## trigonal ordered Mg0.25Cd0.75Se0.25Te0.75 (P3m1)
HSE06+BSE results
median energy of optical transitions: 4.188 eV

## monoclinic Cu1 O2 Sn1 (P2_1/m)
r²SCAN results
mean distance d_avg of the 4 nearest atoms from the Cu site: 2.055 Å

## monoclinic Ge2 Pu1 (C2/c), +1.5% strain applied along the [001] axis
GGA-PBEsol results
maximum site-projected spin moment: 4.944 μB

## MgHfPtZn (P42/mmc), +2.4% biaxial strain in the (001) plane
HSEsol+SOC results
volume: 17.2 Å^3/atom

## Li2CrBr5 (Cm)
MACE-MPA-0 (machine-learned potential) results
heat of formation: -1.25 eV per atom

## monoclinic Co2 Ru1 Si3 Ti3 (Cm)
r²SCAN results
mean distance d_avg of the 8 nearest atoms from the Ru site: 2.488 Å

## gupeiite (Fe3Si), -1.5% strain applied along the [111] axis
SevenNet-0 (machine-learned potential) results
volume: 10.9 Å^3/atom
experiment: unstrained Fe3Si (Fm-3m): volume = 11.34 Å³/atom (diffraction)

## orthorhombic Al4 As1 Au3 Ba1 Sr1 (Pmm2)
LDA results
computed E_gap: 0.00 eV

## orthorhombic Ga1 Se1 (Pnnm)
MN12-SX results
computed E_gap: 1.95 eV
experiment: Ga1 Se1 (hexagonal layered): band gap = 2.03 eV (direct)

## tetragonal As1 In3 Sb2 (I4/mmm), uniaxial ε_[110] = +1.6%, ε_⊥ = 0
PET-OMat-S (machine-learned potential) results
E_strained − E_unstrained: 2.039 meV/atom
applied uniaxial stress (σ > 0 for tension): 1.442 GPa

## Nb (Pm-3n)
PET-OMat-S (machine-learned potential) results
volume: 18.8 Å^3/atom
experiment: Nb (Im-3m): volume = 18.56 Å³/atom (diffraction)

## cubic Br6 In1 Sc1 (Fm-3m)
GGA-PBEsol results
VRH shear modulus G: 17.86 GPa
VRH Young's modulus: 45.77 GPa
single-crystal elastic constant C11: 83.07 GPa
single-crystal elastic constant C12: 10.85 GPa
single-crystal elastic constant C44: 10.68 GPa

## tetragonal Ir1 Pb1 Rh1 Sc3 (P4mm)
PBEsol+DMFT results
largest long-lived d-shell local moment in the paramagnetic state: 0.049 μB
largest equal-time local magnetic moment of any d shell: 1.182 μB
mass enhancement factor: 1.016

## MgAlInGeO6 (R3)
LDA results
computed E_gap: 3.13 eV

## rhombohedral Al2 Co3 Ti2 (R3m)
SevenNet-l3i5 (machine-learned potential) results
frequency of the lowest Γ-point optical mode (negative values denote imaginary frequencies): 55.23 1/cm

## Y5Nb2O12 (C2/m), +1% biaxial strain in the (001) plane
GGA-PBEsol results
electronic DOS in a window of about ±0.4 eV centered on the Fermi energy: 0.081 states/eV per atom
E_strained − E_unstrained: 2.209 meV/atom
mean in-plane normal stress in the tension-positive convention: 2.891 GPa